At the GGA-PBEsol level, AlGaN3Sc (Imm2, no. 44) (uniaxial [010] strain of -0.75%) shows an a-axis length of 3.007 Å, a lattice constant b of 4.309 Å, a lattice constant c of 8.973 Å, a density of 5.247 g/cm3, an average distance from each atom to its closest neighbor of 2.069 Å and a minimum distance from N to its nearest neighbors of 2.037 Å. According to r²SCAN, α-AgGaO2 (R-3m) has an a-axis length of 2.991 Å, a lattice constant c of 18.64 Å, a density of 7.232 g/cm3, an average distance from each atom to its closest neighbor of 2.024 Å and an average distance between Ga and its 6 nearest neighbours of 1.998 Å. Experiment gives it a = 2.991, c = 18.555 Å (3-layer polytype, powder XRD). At the r²SCAN level, InTe (Fm-3m, no. 225) shows an a-axis length of 6.232 Å, a density of 6.653 g/cm3, an average distance from each atom to its closest neighbor of 3.116 Å and an average distance between Te and its 6 nearest neighbours of 3.116 Å. Measurements on InTe (Fm-3m) find a = 6.154 Å. Measurements on InTe (tetragonal, I4/mcm) find a density of 6.29 g/cm³. According to r²SCAN, HSY (P-6m2, no. 187) (+1.6% (11-20) biaxial strain) has an a-axis length of 3.782 Å, a lattice constant c of 3.807 Å, a density of 4.344 g/cm3, an average distance from each atom to its closest neighbor of 2.401 Å, a minimum distance from S to its nearest neighbors of 2.877 Å and a longest S bond length in the first coordination shell of 2.910 Å. According to r2SCAN+D3(BJ), Te2Se (P63mc) has an a-axis length of 4.073 Å, a lattice constant c of 12.68 Å, a density of 6.091 g/cm3, an average distance from each atom to its closest neighbor of 2.901 Å, a minimum distance from Se to its nearest neighbors of 2.849 Å and a longest Se bond length in the first coordination shell of 2.849 Å. At the r²SCAN level, ordered In1.5Al0.5Se3 (R3, no. 146) shows an a-axis length of 6.800 Å, a lattice constant c of 18.29 Å, a density of 5.748 g/cm3, an average distance from each atom to its closest neighbor of 2.614 Å, a minimum distance from Al to its nearest neighbors of 2.556 Å and a longest Al bond length in the first coordination shell of 2.618 Å. According to r²SCAN, AsB2Bi3Ga2 (C2, no. 5) has an a-axis length of 12.51 Å, a lattice constant b of 5.819 Å, a lattice constant c of 5.773 Å, a density of 7.604 g/cm3, an average distance from each atom to its closest neighbor of 2.317 Å and a lattice parameter β (conventional cell) of 116.3 degrees. According to r²SCAN, Ca2NiRh (Immm, no. 71) (remark: doubtful: the k-mesh, or the interpolation on it, may be too coarse) has an a-axis length of 4.792 Å, a lattice constant b of 4.783 Å and a lattice constant c of 6.810 Å. At the r2SCAN+rVV10 level, AlB2N3 (Cm, no. 8) (-1% (001) biaxial strain) shows an a-axis length of 5.671 Å, a lattice constant b of 2.603 Å, a lattice constant c of 7.011 Å, a density of 2.975 g/cm3, an average distance from each atom to its closest neighbor of 1.531 Å and a minimum distance from B to its nearest neighbors of 1.468 Å. According to r²SCAN, B19 WIr (Pmma) (+0.8% biaxial strain in the (001) plane) has an a-axis length of 4.493 Å, a lattice constant b of 2.788 Å, a lattice constant c of 4.802 Å, a density of 20.76 g/cm3, an average distance from each atom to its closest neighbor of 2.738 Å and a minimum distance from W to its nearest neighbors of 2.738 Å. In experiments on WIr (Pmma), a = 4.452, b = 2.76, c = 4.811 Å (on the paper's own axes). According to GGA-PBEsol, Nowotny–Juza LiNZn has an a-axis length of 4.859 Å, a density of 4.997 g/cm3, an average distance from each atom to its closest neighbor of 2.104 Å, a minimum distance from Zn to its nearest neighbors of 2.104 Å and a longest Zn bond length in the first coordination shell of 2.104 Å. Experimentally, LiNZn (F-43m) has a = 4.9 Å and a density of 4.61 g/cm³ (antifluorite type). At the HSE level, Ca3Ga3Si2TaO14 (P321) shows an a-axis length of 8.132 Å, a lattice constant c of 4.981 Å, a density of 4.602 g/cm3, an average distance from each atom to its closest neighbor of 1.818 Å and an average distance between Ga and its 4 nearest neighbours of 1.845 Å. Experimentally, Ca3Ga3Si2TaO14 (P321) has a = 8.108, c = 4.985 Å (single crystal, 293 K, single-crystal X-ray diffraction) and a density of 4.63 g/cm³ (langasite type, single crystal, 298 K). At the r²SCAN level, Mg3Zr2 (R-3m, no. 166) (+1% (0001) biaxial strain) shows an a-axis length of 3.259 Å, a lattice constant c of 38.68 Å, a density of 3.576 g/cm3, an average distance from each atom to its closest neighbor of 3.149 Å, a minimum distance from Mg to its nearest neighbors of 3.196 Å and a longest Mg bond length in the first coordination shell of 3.259 Å. According to GGA-PBEsol, BeTi (Pm-3m) has an a-axis length of 2.905 Å, a density of 3.854 g/cm3, an average distance from each atom to its closest neighbor of 2.516 Å and an average distance between Be and its 8 nearest neighbours of 2.516 Å. Experiment gives it a = 2.94 Å (B2, CsCl type, metastable phase, approximate stoichiometry). At the r²SCAN level, Ca4IrLa4Ru (I4/mmm, no. 139) shows an a-axis length of 7.862 Å, a lattice constant c of 11.84 Å, a density of 4.580 g/cm3, an average distance from each atom to its closest neighbor of 3.026 Å, a minimum distance from Ru to its nearest neighbors of 2.743 Å and a longest Ru bond length in the first coordination shell of 2.985 Å. According to HSE, Pb3CdTe4 (C2/m) has an a-axis length of 15.01 Å, a lattice constant b of 4.530 Å, a lattice constant c of 7.853 Å, a density of 7.855 g/cm3, an average distance from each atom to its closest neighbor of 3.137 Å and a lattice parameter β (conventional cell) of 99.74 degrees.